DFT results

an InCuSe2(11-20) slab in R3m (4.1 Å thick film) was studied in PBE, where its surface energy σ equals 0.22 J m⁻². Within PBE, the Va_O^{0} defect (site 2 of 4) in ZnMg3O4 in Pmm2 (biaxial ε∥ = +0.75% in (010) ({0001} in hexagonal indices), 32 atoms/cell) is found to have a theoretical largest energy gap near the Fermi level of 1.661 eV and a theoretical energy separation between the highest filled and lowest empty states of 1.661 eV. Within HSE06, an Al6As5P(10-10) slab in P31m (12.0 Å thick film) is found to have an ionization energy of 5.93 eV. CuZnMg2O4 in Pm was studied in r²SCAN, where its density of states within about 0.4 eV of the Fermi energy equals 0.270 states/eV per atom, its spin polarization near the Fermi level equals -88.50 % and its highest spin moment of any atom equals 0.635 Bohr magnetons. The Va_Sc^{0} defect in a sheet of GaScS3 (supercell of 35 atoms) was studied in PBE, where its vertical distance between the top and bottom atoms equals 6.084 angstrom, its avg. 1NN radial relaxation around the defect (+ outward, − inward) equals 0.002 angstrom and its displacement d_max of the most displaced host atom equals 0.124 angstrom. Within MACE-MPA-0 (machine-learned potential), a Ta2O5(010) slab in Cmmm (6.5 Å thick film) is found to have a surface energy σ of 0.70 J m⁻². Within r²SCAN, a wurtzite ZnO(10-10) slab (11.4 Å thick film) is found to have a theoretical min. direct gap of 1.251 eV. In the lab, bulk ZnO (P63mc) shows a band gap of 3.3 eV (298 K). The As_Ge defect in GeSi3 in R-3 (sublattice concentration 1/8) was studied in PET-MAD-S 1.6 (machine-learned potential), where its substitution energy equals -0.10 eV. Sc2TaNbO8 in P2 was studied in PBE, where its average bond length from Ta to its 6 closest atoms equals 2.017 angstrom and its average bond length from Nb to its 6 closest atoms equals 2.021 angstrom. The Zn_Si defect (site 1 of 4) in IrTi3Si4 in Pm (sublattice concentration 1/16) was studied in PBEsol, where its substitution energy equals 0.77 eV. Zn3WN4 in Pmn21 was studied in HSE06@PBE, where its theoretical bandgap energy equals 3.87 eV. In the lab, Zn3WN4 (Pmn21) shows a band gap of 4.0 eV (powder, diffuse reflectance). Within r2SCAN+rVV10, a (001) film of CrO2 (about 7 Å thick) is found to have a highest spin moment of any atom of 2.771 Bohr magnetons.